Calculated properties

Calculations on La2ReO6 (space group I4/mmm, tetragonal) with DFT (PBE) yield a calculated band gap Eg of 0.00 eV. Calculations on Ra2CeO4 (space group I4/mmm, tetragonal) with hybrid DFT (HSE06) yield a calculated band gap Eg of 4.20 eV. Calculations on IrSbP (space group P21, monoclinic) with r2SCAN+rVV10 yield a total magnetic moment per atom of 0.00 μB per atom. Calculations on SrB2O3F2 (space group P21/c, monoclinic) with G0W0 with the Bethe-Salpeter equation (from r2SCAN) (remark: estimated for the indirect exciton, with the direct one at 10.43 eV) yield a calculated optical energy gap from BSE on top of G0W0 of 9.91 eV. Calculations on RbSm2NiO5 (space group Pnma, orthorhombic) with r2SCAN+U (remark: 4f moments left out; the magnetic order is undecided) yield a largest atom-resolved magnetic moment of 0.99 μB, a net magnetization of 0.09 T and a min(E_non-FM) − EFM of -0.1 meV per magnetic atom. With r2SCAN+rVV10, we obtain for ScSbTe (space group P4/nmm, tetragonal) a formation energy per atom of -1.00 eV per atom. Calculations on KCo2O4 (space group P21/m, monoclinic) with r2SCAN+rVV10 yield a formation energy per atom of -1.51 eV per atom. Calculations on Co3Pt (space group I4/mmm, tetragonal) with DFT (r2SCAN) yield a density ρ of 12.71 g cm⁻³, a decomposition energy ΔEd (compound minus competing phases) of 45 meV per atom, a cohesive energy of 5.04 eV per atom and a N(EF) of 0.86 per eV per atom. Calculations on LuNi4Pb (space group F-43m, cubic) with DFT (r2SCAN) yield a volume per atom of 14.3 Å^3/atom. Calculations on Mn4Fe2BeAl (space group Pmm2, orthorhombic) with r2SCAN+rVV10 yield a density ρ of 6.37 g cm⁻³, a decomposition energy ΔEd (compound minus competing phases) of 67 meV per atom, a cohesive energy of 3.99 eV per atom and a N(EF) of 0.56 per eV per atom. Calculations on Ru2WSi (space group Fm-3m, cubic) (no spin) with DFT (r2SCAN) yield a density ρ of 12.45 g cm⁻³, a cohesive energy of 6.32 eV per atom and a N(EF) of 2.202 per eV per atom. With r2SCAN+U, we obtain for Fe2OBr4 (space group C2/m, monoclinic) a largest atom-resolved magnetic moment of 3.51 μB, a net magnetization of 0.00 T and a min(E_non-FM) − EFM of -197 meV per magnetic atom. With DFT (r2SCAN), we obtain for SrRu2O6 (space group Pmn21, orthorhombic) a formation energy per atom of -1.52 eV per atom. Calculations on LiFeRuI6 (space group P312, trigonal) with r2SCAN+U+rVV10 yield a density ρ of 5.47 g cm⁻³ and a decomposition energy ΔEd (compound minus competing phases) of 56 meV per atom. Experimentally, NaOH (P21/m) has a volume of 10.98 Å³/atom (diffraction). With DFT (PBE), we obtain for NaOH (space group C2/c) a volume per atom of 11.4 Å^3/atom. Calculations on Y2Co3Si8 (space group I4mm, tetragonal) with DFT (r2SCAN) yield a density ρ of 5.02 g cm⁻³, a decomposition energy ΔEd (compound minus competing phases) of 52 meV per atom, a cohesive energy of 5.11 eV per atom and a N(EF) of 0.25 per eV per atom.